ZrIrGe (Pnma): calculated and measured properties

### Debye temperature
| source | value | notes |
|---|---|---|
| PBEsol | 374.2 K | calculated |
| r2SCAN | 373 K | calculated |
| SevenNet-0 (machine-learned potential) | 229 K | calculated |
| HSE06 | 388.2 K | calculated |
| expt. | 374 K | polycrystal, calorimetric, T^3 term of low-temperature specific heat |

### Band gap
| source | value | notes |
|---|---|---|
| r²SCAN+rVV10 | 0.00 eV | calculated |
| r2SCAN | 0.00 eV | calculated |
| PBE | 0.00 eV | calculated |
| HSE06 | 0.00 eV | calculated |
| PBEsol | 0.00 eV | calculated |
| mBEEF | 0.00 eV | calculated |
| rev-vdW-DF2 | 0.00 eV | calculated |
| expt. | 0 eV | a metal, no gap |